MACE-MPA-0 (machine-learned potential) predicts that CaRuO4 (I41/amd) (-1% biaxial strain in the (001) plane) has an average volume per atom of 15.1 Å3/atom.

GGA-PBEsol gives InFeSc₂ (P4/mmm) an average volume per atom of 18.1 Å3/atom.

r²SCAN gives CoMo₅Nb₂ (Pmmm) an average volume per atom of 15.7 Å3/atom.

GGA-PBEsol gives In₅BAlP₇ (R3m) an average volume per atom of 22.7 Å3/atom.

r²SCAN gives InYOS₂ (P4/nmm) an average volume per atom of 19.3 Å3/atom.

GGA-PBEsol predicts that Al₂NiIr₂Ru₃ (P4/mmm) has an average volume per atom of 13.1 Å3/atom.

GGA-PBEsol gives Cd2Sn2AsSb3 (C2) (-0.75% biaxial strain in the (100) plane) an average volume per atom of 32.4 Å3/atom.

SevenNet-0 (machine-learned potential) gives CuAgNa₂Te₂ (P6̄m2) an average volume per atom of 26.5 Å3/atom.

HISS gives GaCoRuZr (F4̄3m) an average volume per atom of 14.2 Å3/atom.

GGA-PBEsol gives Pb₂TiLiO₆ (R3) an average volume per atom of 12.5 Å3/atom.

r²SCAN gives Ni₅Ti₂ (R3̄m) an average volume per atom of 12.2 Å3/atom.

r²SCAN predicts that Pb3Hg5S8 (P3m1) has an average volume per atom of 29.3 Å3/atom.

r²SCAN predicts that awaruite (FeNi₃) (+4.5% biaxial strain parallel to (111)) has an average volume per atom of 11.6 Å3/atom. Experimentally, unstrained FeNi3 (Pm-3m) has a volume of 11.14 Å³/atom (diffraction).

PET-OMat-S (machine-learned potential) predicts that Ni₅PtFeMn (P4/mmm) has an average volume per atom of 11.8 Å3/atom.

HSE06+D3(BJ) gives C₁₂H₁₂N₂Te₂ (P1̄) (pressure: 6 GPa) an average volume per atom of 8.8 Å3/atom. Experiment gives C12H12N2Te2 (P-1) at ambient pressure a volume of 11.63 Å³/atom (93 K, diffraction).

DFT-LDA predicts that GaZnRhIr (F4̄3m) has an average volume per atom of 13.1 Å3/atom.